First-principles data

Q: What does DFT (PBEsol) give for intermetallic CuNiGaAl (space group P4mm)?
A: The formation energy is -0.35 eV per atom.

Q: What does DFT (r2SCAN) give for Al4In3P4Sb3 (space group R3m) (remark: without LO-TO splitting)?
A: The highest zone-center phonon is 434 cm⁻¹.

Q: What does MACE-MPA-0+D3(BJ) (machine-learned potential) give for CdS2Te3Zn4 (space group R3m)?
A: The formation energy is -0.51 eV per atom.

Task: estimate the DFT (PBEsol) result for Hf3ZrN4 (hafnium zirconium nitride) (space group Pmmm).
Answer: formation energy -1.89 eV per atom

Q: What does DFT (LDA) give for intermetallic MgCd2Zn (space group Fm-3m) (remark: without LO-TO splitting)?
A: The highest zone-center phonon is 210 cm⁻¹.

Q: What does DFT (PBEsol) give for Na2MgZrSe4 (sodium magnesium zirconium selenide) (space group P2/m) (under biaxial strain of +0.5% in the (010) plane) (remark: doubtful)?
A: The mean electronic relative permittivity is 8.144 and the long-wavelength refractive index (mean over directions) is 2.854.

In the lab, AuF6O2 (P-1) at ambient pressure shows a volume of 13.06 Å³/atom (diffraction).
Q: What does HSE06+D3(BJ) give for AuF6O2 (space group P-1) (under 1 GPa pressure)?
A: The volume is 13.1 Å³ per atom.

Q: What does DFT (LDA) give for intermetallic RuCo2Ni2 (space group C2/m)?
A: The magnetic moment is 0.82 μB per atom.

Task: estimate the SevenNet-l3i5 (machine-learned potential) result for SrPt2Au3 (space group P6/mmm).
Answer: bulk modulus 123 GPa

Task: estimate the DFT (PBEsol) result for O8SbVY2 (space group I-4m2) (remark: without LO-TO splitting).
Answer: highest zone-center phonon 876 cm⁻¹

Task: estimate the PET-OMat-S (machine-learned potential) result for CaMg2Cd2 (space group I4/mmm).
Answer: volume 26.1 Å³ per atom

As measured, O4Sr2Ti (I4/mmm) has a formation enthalpy of -2288 kJ/mol, or -3.387 eV/atom (298 K, Kubaschewski's thermochemical tables).
Task: estimate the MACE-MPA-0 (machine-learned potential) result for Ruddlesden-Popper O4Sr2Ti.
Answer: formation energy -3.19 eV per atom

Q: What does r2SCAN0 give for Ga2B2P3Sb (space group R3m)?
A: The calculated band gap is 2.11 eV.

Task: estimate the DFT (PBEsol) result for Na2MgGeTe4 (space group I-4).
Answer: hole mass (harmonic mean over directions) 0.467 m_e

Task: estimate the DFT (PBEsol) result for HgGa2Se2 (mercury gallium selenide) (space group R-3m).
Answer: lattice constant a 3.734 Å, lattice constant c 32.65 Å, density 6.292 g/cm³ and mean distance to the nearest neighbour 2.701 Å

Task: estimate the rigid-ion Morse (force field) result for BaSrCa2O4 (barium strontium calcium oxide) (space group P4/mmm).
Answer: volume 16.4 Å³ per atom

Q: What does DFT (r2SCAN) give for NiAs-type TiAs (space group P63/mmc) (at 4 GPa)?
A: The phonon-limited resistivity at 300 K is 32.2 μΩ cm.

Task: estimate the rVV10 result for Ge2Sb2SnTe6 (space group R3m) (remark: without LO-TO splitting).
Answer: highest zone-center phonon 172 cm⁻¹

In experiments on Ga2Se2Te (I41md), the volume is 28.26 Å³/atom (diffraction).
Task: estimate the DFT (LDA) result for Ga2Se2Te (space group R-3m).
Answer: volume 22.3 Å³ per atom

Task: estimate the DFT (PBEsol) result for Zn5CdSe6 (zinc cadmium selenide) (space group P31m).
Answer: highest zone-centre vibration of the computed cell 225.8 cm⁻¹ and energy of mixing from CdSe and ZnSe in the P63mc structure 4.368 meV/atom

Q: What does GFN1-xTB (tight binding) give for SiSn (space group P-6m2)?
A: The volume is 27.2 Å³ per atom.

Task: estimate the hybrid DFT (HSE06) result for CN3Ti4 (space group I4/mmm) (constrained to the Zr4CN3 lattice).
Answer: calculated band gap 0.00 eV

Measurements on unstrained WAlO4 (C2/m) find a volume of 9.78 Å³/atom (diffraction).
Task: estimate the DFT (PBEsol) result for WAlO4 (tungsten aluminum oxide) (space group C2/m) (under biaxial strain of -2% in the (001) plane).
Answer: volume 9.7 Å³ per atom

Task: estimate the DFT (LDA) result for RbKCdO2 (rubidium potassium cadmium oxide) (space group I4mm).
Answer: lowest optical phonon at the zone centre (negative if imaginary) 65.85 cm⁻¹